Simulation summary

| Crystal | Space group | System | Theory | Remark | Result | expt. |
|---|---|---|---|---|---|---|
| MnP-type CrP | Pnma | Mn$_{\mathrm{Cr}}$ center, 1-in-16 replacement | DFT-PBEsol | - | substitution energy E$_{sub}$ -0.08 eV | - |
| Sn4S5Se3 | Pm | sheet, 1 layer | DFT-HSE06 | - | calculated energy band gap 1.69 eV | bulk SnS1.25Se0.75 (alloy, P-3m1): optical gap = 1.71 eV (300 K, piezoreflectance) |
| InGaAlAs3 | Imm2 | (010) surface, 10.4 Å film | DFT-PBE | - | calculated energy band gap 0.81 eV | - |
| HCdOCl(11$\bar{2}$0) surface | P6$_{3}$mc | 9.1-Å-thick slab | DFT-r2SCAN | - | E$_{vac}$ − E$_{VBM}$ 7.30 eV | - |
| MnFePd$_{3}$Ni$_{3}$ | P$\bar{4}$m2 | V$_{\mathrm{Ni}}^{×}$ center (next to 4 Fe, 4 Ni and 4 Pd), supercell of 32 atoms | DFT-PBEsol | - | average outward relaxation of the first-neighbor shell around the defect -0.021 Å; largest atomic shift in the host crystal 0.078 Å | - |
| CoAg | P$\bar{6}$m2 | - | DFT (LDA) | - | lattice constant a 2.639 Å; c 4.402 Å; D$_{calc}$ 10.44 g cm⁻³; average nearest-neighbor distance 2.639 Å; avg. distance from Ag to its 12 NNs 2.658 Å | - |
| chalcopyrite CuGaSe2 | I-42d | (110) surface, 5.9 Å film | DFT-PBEsol | - | E$_{vac}$ − E$_{VBM}$ 5.32 eV | - |
| HfTaNb$_{2}$N$_{4}$ | P3m1 | S$_{\mathrm{N}}$ center (next to 3 Hf and 3 Nb), 1-in-16 replacement | DFT-PBEsol | - | substitution energy E$_{sub}$ 3.47 eV | - |
| rhombohedral InGaAl₂O₆ | R3, no. 146 | neutral O interstitial, 40-atom cell | DFT-PBEsol | - | largest atomic shift in the host crystal 0.771 Å | - |
| CaFCl | P63/mmc | La substituting for Ca, 1 in 8 | DFT-PBE | doubtful: the moment doesn't fit the electron count, so bands are partly filled on this k-mesh | cell spin magnetic moment 0.778 μB; max. atomic spin moment m$_{s}$ 0.261 μB | - |
| Sr₃AsBr₃ | Pm3̄m | - | DFT-PBEsol | - | formation energy -1.94 eV per atom | - |
| K2CaC2O6 | R-3m | Sr substituting for K, 1 in 8 | DFT-PBE | - | cell spin magnetic moment 1 μB; max. atomic spin moment m$_{s}$ 0.033 μB | - |
| LiO4I | I41/a | - | MACE-MPA-0+D3(BJ) (machine-learned potential) | doubtful: it relaxed to a cell whose proportions differ from the given one's by over 8%; without LO-TO splitting | highest Γ-point phonon frequency 766 1/cm | - |
| PtNiGeSi(010) surface | P2$_{1}$/m | 7.1-Å-thick slab | DFT-PBE | - | average nearest-neighbor distance 2.322 Å; geometric slab thickness excluding atomic radii 5.578 Å; shortest interatomic distance 2.251 Å | - |
| InAlSb$_{2}$(11$\bar{2}$0) surface | P3m1 | 4.5-Å-thick slab | HSE06@PBE | - | electron affinity (EA) 3.50 eV | - |
| Mg$_{3}$Zn$_{2}$O$_{5}$ | R$\bar{3}$m | - | PBE+D3(BJ) | doubtful: it includes the strain energy of another functional's geometry | formation energy -2.26 eV per atom | - |
| InGaSSe | - | Br$_{\mathrm{S}}$ center in a sheet, 1-in-9 replacement | DFT-PBEsol | - | E$_{vac}$ − E$_{F}$ 4.28 eV | - |
| ZrSn$_{3}$S$_{8}$ | P2/m | two-dimensional (2D) nanosheet, number of layers: 1 | r²SCAN+D3(BJ) | - | E$_{vac}$ − E$_{VBM}$ 6.95 eV | - |
| LiBC$_{5}$(010) surface | Amm2 | 3.8-Å-thick slab | RPBE | - | E$_{vac}$ − E$_{F}$ 5.60 eV | - |
| In$_{5}$As$_{3}$Sb$_{2}$ | Cm | - | DFT-PBEsol | - | V/N 30.6 Å3/atom | - |
| Pt7PdGeSi7 | Pm | neutral Pt vacancy (site 5 of 7), 32-atom cell, from the pure elements | DFT-PBEsol | - | E$_{form}$ 1.77 eV | - |
| B3SbAs2 | Imm2 | (010) surface, 15.7 Å film | SCAN | - | E$_{vac}$ − E$_{VBM}$ 4.86 eV | - |
| Y$_{2}$AlGaO$_{6}$ | R$\bar{3}$ | - | PW91 | - | formation energy -3.01 eV per atom | - |
| Sn2Si3C4Ge | P3m1 | B substituting for C (next to 3 Si and 1 Sn), 1 in 16 | DFT-PBE | doubtful | substitution energy E$_{sub}$ -1.29 eV | - |